Task: estimate the DFT-r2SCAN result for LaPdAuSn$_{2}$ (P4/nmm, no. 129).
Answer: a-axis lattice constant 4.663 Å, unit cell dimension c 10.80 Å, ρ 9.611 g/cc, mean nearest-neighbor separation 2.823 Å, minimum distance from Pd to its nearest neighbors 2.588 Å and maximum distance from Pd to its first-shell neighbors 2.675 Å

Task: estimate the DFT-PBEsol result for Mg4S2SeTe (P3m1) (-2% biaxial strain in the (0001) plane).
Answer: a-axis lattice constant 4.122 Å, unit cell dimension c 13.78 Å, ρ 3.014 g/cc, mean nearest-neighbor separation 2.505 Å, minimum distance from Mg to its nearest neighbors 2.441 Å and maximum distance from Mg to its first-shell neighbors 2.783 Å

Q: What does DFT-HSE06 give for Al5P4Sb (R3m) (+0.75% uniaxial strain along [0001])?
A: The a-axis lattice constant is 3.954 Å, the unit cell dimension c is 49.07 Å, the ρ is 2.853 g/cc, the mean nearest-neighbor separation is 2.400 Å, the minimum distance from P to its nearest neighbors is 2.373 Å and the maximum distance from P to its first-shell neighbors is 2.408 Å.

Task: estimate the DFT-r2SCAN result for SnSb$_{2}$O$_{6}$ (C2/c, no. 15).
Answer: a-axis lattice constant 17.20 Å, lattice constant b 4.851 Å, unit cell dimension c 5.515 Å, ρ 6.616 g/cc, mean nearest-neighbor separation 1.977 Å and ∠(a, c) of the conventional cell 90.83 deg

Task: estimate the DFT-r2SCAN result for PdAu$_{3}$Ga$_{6}$ (P3m1, no. 156) (at 12 GPa).
Answer: a-axis lattice constant 3.878 Å, unit cell dimension c 12.81 Å, ρ 11.10 g/cc, mean nearest-neighbor separation 2.518 Å, minimum distance from Pd to its nearest neighbors 2.463 Å and maximum distance from Pd to its first-shell neighbors 2.670 Å

As measured, UPd2Si2 (I4/mmm) has a = 4.097 Å.
Q: What does DFT-PBEsol give for the uranium palladium silicide UPd2Si2 (I4/mmm)?
A: The a-axis lattice constant is 3.996 Å, the unit cell dimension c is 10.25 Å, the ρ is 10.29 g/cc and the mean nearest-neighbor separation is 2.505 Å.

Q: What does DFT-r2SCAN give for Y3Ir (Cmcm) (at 2 GPa)?
A: The a-axis lattice constant is 3.877 Å, the lattice constant b is 12.05 Å, the unit cell dimension c is 9.012 Å, the ρ is 7.241 g/cc, the mean nearest-neighbor separation is 2.861 Å and the minimum distance from Y to its nearest neighbors is 2.833 Å.

Q: What does DFT-r2SCAN give for V$_{2}$Pd$_{3}$ (I4/mmm, no. 139) (uniaxial [110] strain of -3%)?
A: The a-axis lattice constant is 2.686 Å, the unit cell dimension c is 19.52 Å, the ρ is 9.943 g/cc, the mean nearest-neighbor separation is 2.636 Å, the minimum distance from Pd to its nearest neighbors is 2.624 Å and the maximum distance from Pd to its first-shell neighbors is 2.902 Å.

Q: What does DFT-HSE06 give for Cd$_{2}$Zn$_{3}$Se$_{3}$Te$_{2}$ (R3m, no. 160) (at 1.5 GPa)?
A: The a-axis lattice constant is 4.228 Å, the unit cell dimension c is 52.31 Å, the ρ is 5.618 g/cc, the mean nearest-neighbor separation is 2.557 Å, the minimum distance from Se to its nearest neighbors is 2.445 Å and the maximum distance from Se to its first-shell neighbors is 2.636 Å.

Q: What does DFT-r2SCAN give for ScAsS (P4/nmm, no. 129)?
A: The a-axis lattice constant is 3.675 Å, the unit cell dimension c is 8.086 Å, the ρ is 4.620 g/cc and the mean nearest-neighbor separation is 2.654 Å.

Experiment gives C8H24N6NiO4 (P-1) a = 6.952, b = 8.909, c = 6.531 Å (296.2 K, on the paper's own axes).
Task: estimate the rVV10 result for C$_{8}$H$_{24}$N$_{6}$NiO$_{4}$ (P$\bar{1}$, no. 2).
Answer: a-axis lattice constant 6.393 Å, lattice constant b 6.853 Å, unit cell dimension c 8.890 Å, ρ 1.580 g/cc and mean nearest-neighbor separation 1.130 Å

Q: What does DFT-PBEsol give for Mn$_{2}$FeAs (F$\bar{4}$3m, no. 216) (uniaxial [111] strain of -0.5%)?
A: The a-axis lattice constant is 5.633 Å, the ρ is 8.945 g/cc, the mean nearest-neighbor separation is 2.427 Å, the minimum distance from As to its nearest neighbors is 2.425 Å, the maximum distance from As to its first-shell neighbors is 2.443 Å and the average lateral strain is 0.138 %.

Q: What does DFT-PBEsol give for CrWTiHf2N5 (Imm2)?
A: The a-axis lattice constant is 3.082 Å, the lattice constant b is 4.327 Å, the unit cell dimension c is 15.18 Å, the ρ is 11.66 g/cc and the mean nearest-neighbor separation is 2.112 Å.

Task: estimate the DFT-r2SCAN result for AgGa2PSe2 (I-4m2).
Answer: a-axis lattice constant 3.911 Å, unit cell dimension c 18.25 Å, ρ 5.191 g/cc and mean nearest-neighbor separation 2.436 Å

Task: estimate the DFT-HSE06 result for CsBrF$_{2}$ (R$\bar{3}$m, no. 166).
Answer: a-axis lattice constant 4.911 Å, unit cell dimension c 18.47 Å, ρ 3.239 g/cc and mean nearest-neighbor separation 2.231 Å

In the lab, Ag2VPO6 (C2/m) shows a = 12.431, b = 6.298, c = 6.3 Å (single crystal, single-crystal X-ray diffraction, on the paper's own axes).
Task: estimate the DFT-HSE06 result for Ag$_{2}$VPO$_{6}$ (C2/m, no. 12) (+1% isotropic strain within the (100) plane).
Answer: a-axis lattice constant 12.53 Å, lattice constant b 6.319 Å, unit cell dimension c 6.457 Å, ρ 5.115 g/cc, mean nearest-neighbor separation 1.708 Å and minimum distance from V to its nearest neighbors 1.607 Å

Task: estimate the DFT-r2SCAN result for Co2Se3 (P21/m).
Answer: a-axis lattice constant 6.133 Å, lattice constant b 3.494 Å, unit cell dimension c 8.285 Å, ρ 6.813 g/cc, mean nearest-neighbor separation 2.347 Å and ∠(a, c) of the conventional cell 103.1 deg

In the lab, GeF4 (cubic, I-43m) at ambient pressure shows a = 5.485 Å (213 K).
Task: estimate the HSE06+D3 result for GeF4 (I-43m) (at 1 GPa) (remark: doubtful: two programs disagree under rev-vdW-DF2).
Answer: a-axis lattice constant 5.310 Å, mean nearest-neighbor separation 1.689 Å, minimum distance from Ge to its nearest neighbors 1.689 Å, maximum distance from Ge to its first-shell neighbors 1.689 Å and relative volume variation -8.817 %

Q: What does DFT-PBE give for Mo$_{10}$Fe$_{4}$Al (Amm2, no. 38)?
A: The a-axis lattice constant is 4.911 Å, the lattice constant b is 13.23 Å and the unit cell dimension c is 13.23 Å.

Task: estimate the r2SCAN+rVV10 result for C6Cl4O6Ru2 (C2/m) (at 2 GPa).
Answer: a-axis lattice constant 9.852 Å, lattice constant b 6.929 Å, unit cell dimension c 8.802 Å, ρ 2.937 g/cc and mean nearest-neighbor separation 1.503 Å

Q: What does r2SCAN+rVV10 give for Mo$_{2}$VReTe$_{8}$ (Imm2, no. 44) (+2% isotropic strain within the (010) plane)?
A: The a-axis lattice constant is 3.605 Å, the lattice constant b is 27.97 Å, the unit cell dimension c is 6.258 Å, the ρ is 7.630 g/cc, the mean nearest-neighbor separation is 2.716 Å and the minimum distance from Re to its nearest neighbors is 2.699 Å.

Task: estimate the DFT-r2SCAN result for Ti3HfC4 (Cmmm).
Answer: a-axis lattice constant 6.244 Å, lattice constant b 8.830 Å, unit cell dimension c 3.128 Å, ρ 7.129 g/cc, mean nearest-neighbor separation 2.190 Å and minimum distance from C to its nearest neighbors 2.170 Å

Task: estimate the DFT-r2SCAN result for Bi8Te3 (R-3m) (-0.5% biaxial strain in the (0001) plane).
Answer: a-axis lattice constant 4.477 Å, unit cell dimension c 68.57 Å, ρ 8.599 g/cc, mean nearest-neighbor separation 3.088 Å, minimum distance from Bi to its nearest neighbors 3.054 Å and maximum distance from Bi to its first-shell neighbors 3.276 Å

Task: estimate the r2SCAN+rVV10 result for Sn$_{4}$S$_{2}$OSe$_{3}$Te$_{2}$ (Pm, no. 6).
Answer: a-axis lattice constant 6.469 Å, lattice constant b 3.779 Å, ρ 5.681 g/cc, mean nearest-neighbor separation 2.571 Å, ∠(a, c) of the conventional cell 90.68 deg and minimum distance from S to its nearest neighbors 2.585 Å

Q: What does DFT-PBEsol give for Li$_{2}$Sn$_{2}$Se$_{3}$ (C2/m, no. 12)?
A: The a-axis lattice constant is 13.00 Å, the lattice constant b is 4.267 Å, the unit cell dimension c is 6.635 Å, the ρ is 4.947 g/cc, the mean nearest-neighbor separation is 2.567 Å and the ∠(a, c) of the conventional cell is 117.0 deg.

Q: What does r2SCAN+D3(BJ) give for Sc3TeS2 (P-3m1) (at 1 GPa)?
A: The a-axis lattice constant is 3.740 Å, the unit cell dimension c is 21.72 Å, the ρ is 4.122 g/cc, the mean nearest-neighbor separation is 2.662 Å, the minimum distance from Te to its nearest neighbors is 2.863 Å and the maximum distance from Te to its first-shell neighbors is 2.929 Å.

Task: estimate the DFT-r2SCAN result for InScZnO4 (R3m) (+1% biaxial strain in the (0001) plane).
Answer: a-axis lattice constant 3.446 Å, unit cell dimension c 26.22 Å, ρ 5.342 g/cc, mean nearest-neighbor separation 2.042 Å, minimum distance from Zn to its nearest neighbors 1.973 Å and maximum distance from Zn to its first-shell neighbors 2.052 Å

Task: estimate the DFT-r2SCAN result for SrPbTeO$_{6}$ (P312, no. 149).
Answer: a-axis lattice constant 5.465 Å, unit cell dimension c 5.317 Å, ρ 6.260 g/cc and mean nearest-neighbor separation 2.033 Å

Task: estimate the DFT-r2SCAN result for ScInTe$_{2}$ (P$\bar{3}$m1, no. 164).
Answer: a-axis lattice constant 4.218 Å, unit cell dimension c 8.184 Å, ρ 5.465 g/cc and mean nearest-neighbor separation 3.074 Å

Task: estimate the DFT-r2SCAN result for Ba$_{2}$LaIrO$_{6}$ (C2/m, no. 12) (+1% isotropic strain within the (001) plane).
Answer: a-axis lattice constant 10.59 Å, lattice constant b 6.097 Å, unit cell dimension c 6.083 Å, ρ 7.326 g/cc, mean nearest-neighbor separation 2.173 Å and minimum distance from O to its nearest neighbors 1.975 Å

Task: estimate the DFT-r2SCAN result for Sc$_{4}$Ga$_{3}$Ge (Pmm2, no. 25).
Answer: a-axis lattice constant 3.824 Å, lattice constant b 4.066 Å, unit cell dimension c 10.15 Å, ρ 4.856 g/cc and mean nearest-neighbor separation 2.690 Å

Task: estimate the r2SCAN+D3(BJ) result for C$_{3}$H$_{6}$N$_{8}$ (P$\bar{1}$, no. 2) (at 2 GPa).
Answer: a-axis lattice constant 6.004 Å, ρ 1.945 g/cc, mean nearest-neighbor separation 1.165 Å, minimum distance from N to its nearest neighbors 1.013 Å, maximum distance from N to its first-shell neighbors 1.418 Å and relative volume variation -7.058 %